Simulation summary

zinc blende AsGa, [110] axis strained uniaxially by +2%
functional: bond-order (force field)
volume: 22.9 Å³ per atom
expt.: unstrained AsGa (F-43m): volume 22.59 Å³/atom (diffraction)

Li2NbO6Ta in #38, -0.75% (100) biaxial strain
functional: PET-OMat-S (machine-learned potential)
volume: 14.2 Å³ per atom

CuO in #131, +0.8% (001) biaxial strain
functional: PET-MAD-S 1.6 (machine-learned potential)
volume: 10.8 Å³ per atom
expt.: unstrained CuO (C2/c): volume 10.13 Å³/atom (diffraction)

HfO4Zr in #113
functional: GGA-PBEsol
volume: 12.5 Å³ per atom

marcasite FeS2 in Pnnm
functional: SevenNet-l3i5 (machine-learned potential)
volume: 13.6 Å³ per atom
expt.: volume 13.61 Å³/atom (diffraction)

As2CaPd2 in #139, +3% (001) biaxial strain
functional: SevenNet-l3i5 (machine-learned potential)
volume: 19.9 Å³ per atom

Sb2OTe2 in P4/nmm
functional: PBE+D3(BJ)
volume: 25.7 Å³ per atom

AlGa2P4Tl in #6
functional: GGA-PBE
volume: 22.5 Å³ per atom

Ge3Si8C in Cm, -1.5% uniaxial strain along [100]
functional: PET-OMAD-S (machine-learned potential)
volume: 19.6 Å³ per atom

Ge4Si3Sn in #38, +1.2% (001) biaxial strain
functional: PET-OMAD-S (machine-learned potential)
volume: 23.2 Å³ per atom

Cd3Mg2S4Se in #160
functional: GGA-PBEsol
volume: 24.8 Å³ per atom

O8Ti3Zr in #21, [001] axis strained uniaxially by -1%
functional: rigid-ion Morse (force field)
volume: 12.1 Å³ per atom

Hg4S7SeZn4 in #156
functional: PET-OMat-S (machine-learned potential)
volume: 23.9 Å³ per atom

Cd2LaN4Ta in #119
functional: TPSS
volume: 14.4 Å³ per atom

BiO2Rb in #166
functional: SCAN
volume: 18.5 Å³ per atom

AgAu3In2 in #12, P = 6 GPa
functional: rev-vdW-DF2
volume: 18.5 Å³ per atom

Mn2NdSi2 in #139, [001] axis strained uniaxially by -2%
functional: PET-OMat-S (machine-learned potential)
volume: 16.4 Å³ per atom
expt.: unstrained Mn2NdSi2 (I4/mmm): volume 16.98 Å³/atom (diffraction)

zinc blende AlSb
functional: PBE+D3
volume: 29.6 Å³ per atom
expt.: volume 28.86 Å³/atom (diffraction)

NbO6Pb2Zr in #123, [001] axis strained uniaxially by -2.25%
functional: GGA-PBE
volume: 14.0 Å³ per atom

FeMnNi6 in #123
functional: MEAM (force field)
volume: 11.3 Å³ per atom

AlCo2Ti in #123
functional: SevenNet-l3i5 (machine-learned potential)
volume: 12.2 Å³ per atom

2H-Si
functional: GGA-PBEsol
volume: 20.0 Å³ per atom
expt.: Si (Fd-3m): volume 20.02 Å³/atom (298 K, diffraction)

Cs2ZnBr4 in Pnma, +1.5% uniaxial strain along [010]
functional: PET-MAD-S 1.6 (machine-learned potential)
volume: 38.6 Å³ per atom
expt.: unstrained Cs2ZnBr4 (Pnma): volume 38.24 Å³/atom (diffraction)

Ge5S2Se3 in #12, P = 0.5 GPa
functional: GGA-PBEsol
volume: 20.4 Å³ per atom